DFT results

With GFN1-xTB (tight binding), we obtain for SiGe3 in P3m1, no. 156 (biaxial ε_∥ = +3%, (0001) plane) a volume of 24.8 Å³ per atom.
With GGA-PBE, we obtain for Mn3GeC in Pm-3m, no. 221 a density of states within about 0.2 eV of the Fermi level of 0.674 states/eV per atom, a spin polarisation near the Fermi level of -35.44 % and a largest spin moment on one atom of 1.012 μB.
Calculations on V3WO8 in Cmmm, no. 65 with r²SCAN yield a density of states within about 0.4 eV of the Fermi level of 0.340 states/eV per atom, a spin polarisation near the Fermi level of 91.20 % and a largest spin moment on one atom of 1.628 μB.
With LDA, we obtain for 1:2 ordered perovskite Nb2MgBa3O9 (-1.2% axial strain in the [0001] direction) a mean electron mass of 0.70 electron masses.
Calculations on rutile SnO2 in P42/mnm (+1.5% biaxial strain in the (110) plane) with GGA-PBEsol yield a volume of 12.5 Å³ per atom. In experiments on unstrained SnO2 (P42/mnm), the volume is 11.92 Å³/atom (diffraction).
With PET-OMat-S (machine-learned potential), we obtain for InB5P6 in Cm a volume of 13.8 Å³ per atom.
With LDA, we obtain for Be2LiGe2 in P4/nmm, no. 129 (remark: doubtful) a density of states within about 0.2 eV of the Fermi level of 0.202 states/eV per atom.
With PET-OMat-S+D3(BJ) (machine-learned potential), we obtain for CdCl2-type NiCl2 in R-3m (-3% biaxial strain in the (0001) plane, other dimensions held) a lowest optical phonon at the zone centre (negative if imaginary) of 180.1 cm⁻¹.
With PET-OMat-S (machine-learned potential), we obtain for MoVTaO8 in Cm, no. 8 a volume of 13.8 Å³ per atom.
Calculations on Mg3BeS3Se in R3m, no. 160 with GGA-PBEsol yield a theoretical smallest direct gap of 2.531 eV.
With r²SCAN, we obtain for Si4GeC3 in Cm, no. 8 (+1.5% axial strain in the [010] direction) a density of states within about 0.2 eV of the Fermi level of 0.086 states/eV per atom.
Calculations on ZrPbO3 in Amm2, no. 38 (biaxial ε_∥ = -1.2%, (001) plane) with PET-MAD-S 1.6 (machine-learned potential) yield an energy relative to the unstrained cell of 3.654 meV/atom and a mean in-plane stress, positive in tension of -3.375 GPa.
Calculations on zinc-blende HgSe in F-43m with GGA-PBEsol yield an energy of formation of -0.20 eV per atom. When it is measured, the formation enthalpy is -10.35 kcal/mol (298 K).
With r²SCAN, we obtain for Ru2GeSi in P4/mmm, no. 123 (ε_biax = +2% in the (110) plane, all other strains zero) (remark: doubtful) a mean Fermi velocity of 7.947 10⁵ m/s.
With GGA-PBEsol, we obtain for D022 Al3Ta a lowest optical phonon at the zone centre (negative if imaginary) of 162.3 cm⁻¹.
Calculations on Hg5STe4 in R3m, no. 160 with MACE-MPA-0 (machine-learned potential) yield a volume of 35.1 Å³ per atom.
Calculations on NiRu2Co in Cm, no. 8 with SevenNet-l3i5 (machine-learned potential) yield a lowest optical phonon at the zone centre (negative if imaginary) of 85.59 cm⁻¹.
With GGA-PBE, we obtain for Sn2NiPtZr2 in R3m, no. 160 (-1.5% axial strain in the [1-100] direction) a hole mass (harmonic mean over directions) of 0.569 m_e, an energy relative to the unstrained cell of 2.470 meV/atom and a uniaxial stress, positive in tension of -2.553 GPa.
With GGA-PBEsol, we obtain for Nb3Ta2N5 in C2/m, no. 12 (under an applied pressure of 16 GPa) a density of states within about 0.2 eV of the Fermi level of 0.359 states/eV per atom.
Calculations on Al4MnHgSe8 in F-43m, no. 216 with HSE06 (remark: not the ground state) yield a theoretical band gap of 1.77 eV.
Calculations on CSi2 in Imma, no. 74 with GGA-PBE yield a theoretical band gap of 0.00 eV.
Calculations on PbGe7 in P3m1, no. 156 with GFN1-xTB (tight binding) yield a volume of 26.2 Å³ per atom.
With r²SCAN, we obtain for MnTe in P63/mmc a largest spin moment on one atom of 4.297 μB. In experiments on it, the ordered moment is 5 μB (NiAs type, for Mn).
Calculations on Fe2SrP4O14 in P-1, no. 2 (spins antiparallel between neighbouring (001) planes) with SCAN yield a net moment of 0.00 μB per atom.